Computed values

We ran hybrid DFT (HSE06) on chiolite Na5Al3F14 and found that its lattice parameter a is 7.042 Å and its lattice parameter c is 10.448 Å. Experimentally, it has a = 7.019, c = 10.41 Å (chiolite). We ran MS2 on L12 NbRh3 and found that its lattice parameter a is 3.853 Å. When it is measured, a = 3.865 Å (L1_2). We ran PBE0 on wurtzite aluminum nitride and found that its cell volume per atom is 10.4 A^3/atom. As measured, it has a volume of 10.43 Å³/atom (diffraction). When wurtzite-derived Zn2PN3 (on the r2SCAN structure) is calculated with G₀W₀@r²SCAN, the computed smallest direct band-gap energy Eg,dir is 5.25 eV. When strontium bismuth niobate (SrBi2Nb2O9) (space group Cmc21, #36) is calculated with DFT (PBE), the cell volume per atom is 14.4 A^3/atom. Measurements on it find a volume of 13.53 Å³/atom (diffraction). When YNiAl2 (space group Cmcm) is calculated with rVV10, the formation energy from the elements is -0.63 eV atom⁻¹. We ran r²SCANh on cubic Laves phase lanthanum dialuminide (space group Fd-3m, #227) and found that its formation energy from the elements is -0.57 eV atom⁻¹. In experiments on LaAl2 (Fd-3m), the formation enthalpy is -150.7 kJ/mol. We ran MS2 on chromia (Cr2O3) (space group R-3c, #167) and found that its lattice parameter a is 4.943 Å and its lattice parameter c is 13.656 Å. Experiment gives it a = 4.954, c = 13.584 Å (hexagonal). When ScCo2 (space group Fd-3m) is calculated with RPBE, the cell volume per atom is 14.1 A^3/atom. As measured, it has a volume of 13.63 Å³/atom (diffraction). When beryl (Be3Al2Si6O18) is calculated with AM05, the B0 is 174 GPa. Experimentally, it has a bulk modulus of 181 GPa (beryl, single crystal, 298 K, adiabatic). When half-Heusler hafnium nickel tin is calculated with DFT-LDA, the C33 is 281 GPa, the C44 is 82.5 GPa and the C66 is 82.5 GPa. When half-Heusler LiCdP (space group F-43m, #216) is calculated with rev-vdW-DF2, the lattice parameter a is 6.091 Å. In the lab, LiCdP (F-43m) shows a = 6.1 Å (MgAgAs type). We ran vdW-DF2 on body-centered cubic niobium and found that its C33 is 216 GPa, its C44 is 12.8 GPa and its C66 is 12.8 GPa. As measured, Nb (Im-3m) has a C44 of 29.4 GPa (single crystal, 77 K, ultrasonic pulse-echo). When ZnTe (space group F-43m) is calculated with DFT (PBEsol), the formation energy from the elements is -0.40 eV atom⁻¹. Measurements on it find a formation enthalpy of -120 kJ/mol (298 K, thermochemical tables). We ran PBE0 on inverse spinel cobalt gallate (space group Imma, #74) (on the r2SCAN+U structure) and found that its computed smallest direct band-gap energy Eg,dir is 3.35 eV. When ordered chalcopyrite zinc tin phosphide is calculated with revPBE+D3, the cell volume per atom is 22.0 A^3/atom.